Within DFT-HSE06, Cu3GaTe4 [I-42m] is found to have a calculated band gap of 0.00 eV.
MoO4P [Cmcm] was studied in DFT-HSE06, where its calculated band gap equals 3.24 eV.
Within DFT-HSE06, CuInZr [F-43m] is found to have a calculated band gap of 0.00 eV.
B6Be13C2Si3 [I-43m] was studied in DFT-HSE06, where its calculated band gap equals 0.94 eV.
O2Ti [Pn-3m] was studied in DD-r2SCANH, where its calculated band gap equals 4.91 eV. Experiment gives O2Ti (anatase, I41/amd) a band gap of 3.2 eV (bulk).
BiO4P [C2/c] was studied in DFT-HSE06, where its calculated band gap equals 3.97 eV. Experiment gives BiO4P (P21/c) a band gap of 4.49 eV (powder, diffuse reflectance).
FLa [P321] was studied in r2SCAN+rVV10, where its calculated band gap equals 0.00 eV.
Within DFT-r2SCAN, AlF [P-3] is found to have a calculated band gap of 0.00 eV.
Within DFT-r2SCAN, BIrY [P2_1/c] is found to have a calculated band gap of 0.00 eV.
Sn5Te4 [C2] was studied in r2SCAN+rVV10, where its calculated band gap equals 0.00 eV.
Mn3Fe5B4 [Cmmm] was studied in DFT-r2SCAN, where its calculated band gap equals 0.00 eV.
YMnC2 [Amm2] was studied in DFT-PBEsol, where its calculated band gap equals 0.00 eV.